r2SCAN+SOC predicts that TaMo2N3 (R32, no. 155) has a mean atomic volume of 10 Å³/atom.
EAM (force field) gives γ-TiAl (P4/mmm) (-3% uniaxial strain along [001]) an elastic strain energy of 5.624 meV per atom and a uniaxial stress (tension positive) of -3.371 GPa.
PET-OMAD-S+D3(BJ) (machine-learned potential) gives Al3AsSb2 (I-4m2, no. 119) (remark: without LO-TO splitting) a highest-frequency Γ mode without LO–TO splitting of 355 cm-1.
Experiment gives unstrained MoGe2 (Pnma) a volume of 15.65 Å³/atom (diffraction). HSE06 predicts that β-MoGe2 (-0.8% strain applied along the [001] axis) has a mean atomic volume of 15 Å³/atom.
PET-OMat-S (machine-learned potential) predicts that Cs2LiTlCl6 (Fm-3m, no. 225) has a mean atomic volume of 30 Å³/atom.
PBEsol predicts that Cu2HgTiSSe3 (Cm) has a lowest zone-center optical phonon frequency (negative if imaginary) of 33.36 cm-1.
rev-vdW-DF2 predicts that Na2AgSb (Cmcm, no. 63) has a theoretical smallest direct gap of 0.663 eV.
PBEsol gives BaScS2F (P4/mmm, no. 123) an ε(0) of 25.
PBEsol gives KNS3 (R3m, no. 160) a mean atomic volume of 23 Å³/atom.
HSE06 gives KAgAcScSe4 (P2/m) (remark: doubtful: the cell and its end members may not have kept one structure) an energy of mixing ΔE_mix (reference states: K2AcScSe4 and Ag2AcScSe4, both in space group P2/m) of -2.186 meV per atom.
LDA gives ZrTiSi (I4/mmm, no. 139) (remark: doubtful: it includes the strain energy of another functional's geometry) an energy relative to the P-62m phase of 17.22 meV per atom.
HSE12 gives Mg2Zn2S3Se (P3m1, no. 156) a theoretical smallest direct gap of 3.616 eV.
PET-OMAD-S (machine-learned potential) predicts that YRh2Sn (I4/mmm, no. 139) has a C44 of 67.89 GPa, a Poisson's ratio from the Hill-averaged bulk and shear moduli of 0.336, a longitudinal wave velocity of the polycrystalline aggregate of 4.746 km s⁻¹, a vt (polycrystal) of 2.358 km s⁻¹ and a Debye temperature from elastic constants of 303.0 K.
SevenNet-0 (machine-learned potential) gives Na2CoO2 (R-3m, no. 166) a lowest zone-center optical phonon frequency (negative if imaginary) of 104.5 cm-1.
PET-OMat-S (machine-learned potential) gives LiF (+1.6% biaxial (110) strain at constant perpendicular cell length) an elastic strain energy of 2.028 meV per atom and a mean in-plane stress (negative in compression) of 2.456 GPa.
PBEsol predicts that Ca3AlN (Pm-3m, no. 221) (in the unit cell of Ca3GaN) has an average DOS within approximately ±0.2 eV of the Fermi level of 0.733 states/eV per atom, a free-carrier plasma energy averaged over all directions of 3.506 eV and a direction-averaged ρλ of 16.21 10⁻¹⁶ Ω m².
SG4 gives KCdSbI5Br (P1, no. 1) (remark: doubtful: it includes the strain energy of another functional's geometry) a formation energy from the elements of -0.8 eV per atom.
r²SCAN gives BaSrTiTe4 (P21/m, no. 11) a hole effective mass mh* harmonically averaged over directions of 0.579 m_e and a maximum zone-centre vibrational frequency of the computational cell of 317.0 cm-1.
PBEsol+DMFT predicts that CoAs2O6 (P-31m, no. 162) (remark: not the ground state) has a largest long-lived d-shell local moment in the paramagnetic state of 2.887 μ_B and a largest instantaneous d-shell magnetic moment of 2.910 μ_B.
When unstrained V2O5 (Pmmn) is measured, the smallest direct gap is 2.3 eV (powder, diffuse reflectance). HSE06+D3(BJ) predicts that V2O5 (P-1, no. 2) (-2% strain applied along the [100] axis) (remark: doubtful: the step to a band edge, which was taken from another method's bands, may not hold here) has a theoretical smallest direct gap of 3.621 eV.
HSE06 gives Sc3Co2Zn (P4/mmm, no. 123) a theoretical energy band gap of 0.0 eV.
PBEsol gives ScZn3AlO6 (R3m) a lowest zone-center optical phonon frequency (negative if imaginary) of 60.50 cm-1, an average electronic part of the relative permittivity of 4.221, a mean phonon thermal conductivity κph at a temperature of 300 K of 19.21 W/(m·K), a κ_lat ⊥ c at 300 K of 24.45 W/(m·K), an average lattice thermal conductivity of the isotopically pure crystal at 300 K of 20.10 W/(m·K) and an isotropically averaged refractive index n(λ → ∞) of 2.055.
In experiments on unstrained SnS (Pnma), the volume is 24.54 Å³/atom (diffraction). PBEsol predicts that alpha-SnS (Pnma, no. 62) ((010) in-plane biaxial strain of -1.2%) (remark: doubtful: it relaxed to a cell whose proportions differ from the given one's by over 8%) has a mean atomic volume of 23 Å³/atom.
r²SCAN predicts that SrSn4Se2S3 (Immm, no. 71) (remark: doubtful: the gap is so narrow that the bands may be inverted) has a hole effective mass mh* harmonically averaged over directions of 0.089 m_e.